Computed values

1. Zr2MoRu3Si3 [Amm2]: DFT (PBEsol) cell volume per atom 14.9 Å^3/atom
2. Ta2Nb3N5 [P-6m2], ε_biax = -1.5% in the (0001) plane: DFT (r2SCAN) (remark: without LO-TO splitting) ω_max(Γ) 649 cm^-1
3. L12 PdAu3 [Pm-3m]: DFT (PBEsol) theoretical density 17.75 g/cm³, mean nearest-neighbor separation 2.847 angstrom, unit-cell parameter a 4.026 angstrom, average Au-site bond length (12 nearest neighbors) 2.847 angstrom
4. Ta2NbVSi4 [Pmmm]: PET-OMAD-S (machine-learned potential) formation energy per atom -0.32 eV per atom
5. Zn2HfSiO6 [R3]: DFT (PBEsol) formation energy per atom -2.42 eV per atom
6. B1 tantalum carbide: DFT (r2SCAN) cell volume per atom 11.1 Å^3/atom; vs experiment: volume = 11.04 Å³/atom (diffraction)
7. ReSSe, sheet: DFT (PBE) E_vac − E_F 4.20 eV
8. CaNi2As2O8 [R-3]: PBE+U formation energy per atom -1.87 eV per atom
9. ScGaN2 [P3m1]: B3LYP calculated smallest direct gap 4.076 eV
10. w-boron nitride, ε_biax = -0.8% in the (11-20) plane: DFT (PBE) electron effective mass 0.42 m_0
11. Hg4SSe2Te [P3m1]: DFT (PBEsol) cell volume per atom 30.0 Å^3/atom
12. hafnium germanate (HfGeO4) [P-4m2]: HSE06@PBE calculated smallest direct gap 2.317 eV
13. Ga3AsSb2 [Imm2]: DFT (PBEsol) Debye temperature from elastic constants 273.6 K
14. CdHg2Zn5Se8 [Pm]: DFT-LDA cell volume per atom 23.9 Å^3/atom
15. Na2Mg2CSe [Pmm2]: DFT (r2SCAN) (remark: doubtful: it includes the strain energy of another functional's geometry) formation energy per atom -0.17 eV per atom
16. Ga6P4SbAs [Pm]: GFN1-xTB (tight binding) Voigt–Reuss–Hill shear modulus 33.89 GPa, E_Hill 86.55 GPa